First-principles data

We ran DFT (PBEsol) on TaWAl (#187) (remark: without LO-TO splitting) and found that its ω_max(Γ) is 248 cm^-1. We ran r2SCAN meta-GGA on otavite (CdCO3) (#167) (-3.6% biaxial strain in the (10-10) plane) and found that its calculated lowest direct band-gap energy E_dir is 4.473 eV. When C (#227) is calculated with PET-OMAD-S (machine-learned potential) (remark: doubtful: it includes the strain energy of another functional's geometry), the total energy with respect to the R-3m structure is 8.92 meV per atom. We ran TPSS on SrMgPt6O8 (#200) (on the lattice of CaMgPt6O8) (remark: doubtful) and found that its average DOS within approximately ±0.4 eV of the Fermi level is 0.217 states/eV per atom. Measurements on CeGa2 (P6/mmm) find a band gap of 0 eV (AlB2 type, a metal, no gap). When CeGa2 (P6/mmm) is calculated with rSCAN, the calculated electronic band gap is 0.0 eV. When TiTaS4 (#65) is calculated with DFT (PBEsol), the ρ_calc is 5.102 g/cc, the mean distance to the closest neighbouring atom is 2.378 Å, the cell parameter a is 8.279 Å, the length of lattice vector b is 8.429 Å, the unit-cell parameter c is 3.331 Å and the mean S-site bond distance (CN = 3) is 2.412 Å. We ran DFT (PBEsol) on perovskite SrTaNO2 (#140) and found that its harmonic average of the effective mass of holes over crystal directions is 0.370 mₑ. When ordered Ta0.5Nb0.5S4 (#89) (+2.4% shear strain between [100] and [001]) is calculated with vdW-DF-cx, the average DOS within approximately ±0.2 eV of the Fermi level is 0.255 states/eV per atom. When CsLiMoO4 (F-43m) is calculated with DFT (PBE), the Poisson's ratio ν_H in the Hill approximation is 0.335, the v_L (polycrystal) is 3.845 km/s, the v_t (polycrystal) is 1.918 km/s and the Debye temperature derived from elastic moduli is 228.3 K. When ordered Mg0.5Zn0.5S0.5Se0.5 (#156) (at 6 GPa) is calculated with HSE06@PBE, the calculated electronic band gap is 3.3 eV. We ran DFT (PBE) on Ge6SiO8 (#186) (remark: doubtful) and found that its harmonic average of the effective mass of holes over crystal directions is 3.420 mₑ. In the lab, AlAs (F-43m) shows a volume of 22.67 Å³/atom (diffraction). We ran DFT (PBEsol) on wurtzite AlAs (#186) and found that its mean atomic volume is 23 Å^3/atom. We ran RPBE on GeSi3O8 (C2) (-1.5% uniaxial strain along [010], other dimensions held) and found that its harmonic average of the effective mass of holes over crystal directions is 2.460 mₑ, its E(ε) − E(0) is 0.784 meV per atom and its uniaxial stress σ (positive in tension) is -0.773 GPa. We ran vdW-DF-cx on ordered PbGeS0.5Se3.5 (#8) and found that its heat of formation is -0.2 eV per atom. When wurtzite AlP is calculated with DFT (PBE), the conduction-band effective mass is 0.33 mₑ. When ordered PbZr0.5Ti0.5O3 (#123) is calculated with DFT (PBEsol), the calculated lowest direct band-gap energy E_dir is 1.621 eV. When YMnSe3 (P63/mmc) is calculated with DFT (PBEsol), the calculated electronic band gap is 0.0 eV. Experimentally, Fe (Im-3m) has a shear modulus of 82 GPa (polycrystal, electrolytic), a Young's modulus of 210 GPa (99% Fe), a C11 of 237 GPa (bcc, 250 K), a C12 of 140 GPa (α, 298 K), a C44 of 116 GPa (α, 298 K) and a Poisson's ratio of 0.28 (α, bcc). We ran PET-OMat-S (machine-learned potential) on bcc Fe and found that its isotropic shear modulus μ (Hill approximation) is 81.78 GPa, its polycrystalline Young's modulus (Hill) is 200.8 GPa, its elastic modulus C11 is 204.1 GPa, its elastic modulus C12 is 82.03 GPa, its elastic modulus C44 is 99.46 GPa and its Poisson's ratio ν_H in the Hill approximation is 0.227. We ran PBE+U+D3(BJ) on InCu7O4 (#166) (at 4 GPa) and found that its calculated lowest direct band-gap energy E_dir is 0.164 eV. When La4Sb3 (#220) is calculated with DFT (PBE) (remark: doubtful), the average DOS within approximately ±0.4 eV of the Fermi level is 0.957 states/eV per atom. When CoFePt2Ni4 (#47) is calculated with DFT-LDA, the total magnetic moment per atom is 0.9 μ_B/atom. When Ni2Ge (Pnma) (+1.5% biaxial strain in the (010) plane) is calculated with DFT (PBE), the average DOS within approximately ±0.4 eV of the Fermi level is 0.490 states/eV per atom, the E(ε) − E(0) is 2.991 meV per atom and the mean in-plane stress (negative in compression) is 2.726 GPa. We ran PBE+D3(BJ) on Zr3S2Se4 (C2/m) (on the lattice of Sn3S2Se4) and found that its wavenumber of the lowest-lying optical phonon at the Brillouin zone centre (negative if imaginary) is 60.65 cm^-1. We ran PET-MAD-S 1.6 (machine-learned potential) on elpasolite-type Rb2NaAlF6 and found that its mean atomic volume is 14 Å^3/atom.